crystal & space group & case & method & remark & result & measured \\
\hline
ordered Sc0.75Al0.25N & P21/m & - & DFT-PBE & - & mass density 4.188 g/cm³; nearest-neighbor distance averaged over all atoms 2.179 Å; cell length a 5.421 Å; length of lattice vector b 3.124 Å; c 10.35 Å; cell angle beta (conventional cell) 99.59 degrees & - \\
NaSi2N3 & Cmc21 & - & DFT (r2SCAN) & - & cell length a 9.454 Å; length of lattice vector b 5.485 Å; c 4.872 Å & a = 9.468, b = 5.502, c = 4.878 Å (293 K, powder X-ray diffraction, on the paper's own axes) \\
low cristobalite (silica) & - & (001) facet, thickness t = 5.3 Å & DFT-PBEsol & doubtful: it includes the strain energy of another functional's geometry & surface energy per unit area 2.1 J/m^2 & SiO2 (amorphous): mean surface energy = 0.259 J/m² (296 K, surface in air, HF solution calorimetry) \\
PtPBr & P3m1 & ultrathin sheet, 3 ML & PBE+D3(BJ) & doubtful & valence band maximum below the vacuum level 5.2 eV & - \\
NiAgAl3 & P3m1 & - & DFT (r2SCAN) & - & density of electronic states g(E) within roughly 0.4 eV on either side of the Fermi level 0.200 states/eV per atom; Ag2Al3–Ni2Al3 mixing energy (P-3m1 endmembers as reference) -14.13 meV atom⁻¹ & - \\
rubidium chloride (RbCl) & R-3m & Ba_Rb defect, doped with 25% barium and biaxially strained by +1% in the (111) plane & DFT (r2SCAN) & doubtful & net spin magnetic moment per cell 0.000 μB; maximum site-projected spin moment 0.000 μB & - \\
MoReSe4 & Pmma & sheet, 1 layer & PBE+D3(BJ) & - & work function φ 4.3 eV & - \\
Sn4SeSO6 & R3m & - & DFT (r2SCAN) & - & average volume per atom 17 Å³ per atom & - \\
SnSi2Ge3 & Pmn21 & - & DFT (r2SCAN) & - & average volume per atom 24 Å³ per atom & - \\
ordered RuP0.5As0.5(010) surface & Pmc21 & thickness t = 6.5 Å & SevenNet-l3i5 (machine-learned potential) & - & surface energy per unit area 1.6 J/m^2 & - \\
Nb2RhGa & Pmmm & - & PW91 & - & density of electronic states g(E) within roughly 0.2 eV on either side of the Fermi level 0.606 states/eV per atom & - \\
In5GaSe3Te2S & - & ultrathin sheet & revPBE & doubtful & E_vac − E_CBM 3.8 eV & - \\
Al2NP(11-20) surface & P3m1 & thickness t = 8.6 Å & rSCAN & - & valence band maximum below the vacuum level 5.3 eV & - \\
tantalum disulfide (TaS2) & R-3m & O_i (q = 0) defect, supercell of 24 atoms & PBE+D3(BJ) & - & density of electronic states g(E) within roughly 0.4 eV on either side of the Fermi level 0.411 states/eV per atom & - \\
trigonal lithium niobate & - & - & HSE06@PBE & - & theoretical band gap 5.5 eV & band gap = 4.0 eV (approximate) \\
HfTi2Ta2NbN6 & Pmm2 & - & DFT-PBE & - & formation enthalpy -1.3 eV per atom & - \\
WTiC2(11-20) surface & R-3m & thickness t = 7.6 Å & DFT (r2SCAN) & doubtful: it includes the strain energy of another functional's geometry & surface energy per unit area 3.3 J/m^2 & - \\
molybdenum disulphide (MoS2) & - & V_S (q = 0) defect in a sheet, 36-atom supercell, Mo-rich conditions & DFT-PBE & - & E_form 1.3 eV & - \\
Al3BP4 & Cm & neutral Al vacancy (site 1 of 3), 32-atom cell & DFT-PBE & doubtful: the cell, or its vacuum, may be too small for this result & net spin magnetic moment per cell 0.971 μB; maximum site-projected spin moment 0.155 μB & - \\
ordered AlAs0.75P0.25 & P-43m & H_i (q = 0) defect, 32-atom supercell, referenced to the pure elements & DFT (r2SCAN) & - & E_form 2.1 eV & - \\
ordered Sn0.5Ge0.5O2 & Pnc2 & Ge_Sn (q = 0) defect, 24-atom supercell, referenced to the pure elements & DFT-PBE & - & E_form 0.0 eV & - \\
Mo3Se2S4 & - & ultrathin sheet & DFT-PBE & - & formation enthalpy -0.8 eV per atom & - \\
MnCoP & Pnma & - & DFT-PBE & - & magnetization M 1.0 Bohr magnetons per atom & saturation moment per atom = 1 μB (approximate) \\
Co2CrSi & Fm-3m & (110) surface, 4.0 Å film & DFT-PBE & - & magnetization M 0.6 Bohr magnetons per atom & - \\
Sn3PbO4 & - & neutral Pb vacancy in a sheet, 32-atom cell & PBE+D3(BJ) & doubtful & valence band maximum below the vacuum level 5.0 eV & - \\
HfTa2Nb2C5 & Cm & - & r2SCAN+SOC & - & density of electronic states g(E) within roughly 0.4 eV on either side of the Fermi level 0.283 states/eV per atom & - \\
IrCoGe2(100) surface & P21 & thickness t = 9.5 Å & DFT-PBEsol & - & work function φ 4.7 eV & - \\
Sn3Ge9Si4 & P3m1 & B substituting for Si (next to 1 Ge and 3 Sn), 8.33% B & DFT-PBEsol & - & cell length a 4.043 Å; c 26.79 Å; average distance from the dopant site to its 4 nearest neighbors 2.216 Å; volumetric strain based on volume per atom -1.977 % & - \\
FeI2 & P-3m1 & Al substituting for Fe, 1 in 8 & rev-vdW-DF2 & - & density of electronic states g(E) within roughly 0.4 eV on either side of the Fermi level 0.903 states/eV per atom; degree of spin polarisation around E_F -11.72 %; net spin magnetic moment per cell 4.623 μB; maximum site-projected spin moment 3.330 μB & - \\
CuAu-ordered Ga0.5Al0.5N & - & V_Ga (q = 0) defect, supercell of 32 atoms & HSE06@PBE & - & theoretical largest gap near E_F 2.112 eV; theoretical E_LUMO − E_HOMO 1.039 eV; net spin magnetic moment per cell 3 μB; maximum site-projected spin moment 0.224 μB & - \\
La3NbO7 & Cmcm & - & DFT (r2SCAN) & - & formation enthalpy -3.6 eV per atom & - \\
Hf3Ti3N4 & R32 & neutral Ti interstitial, 40-atom cell, from the pure elements & LAK & doubtful: it includes the strain energy of another functional's geometry & E_form 6.7 eV & - \\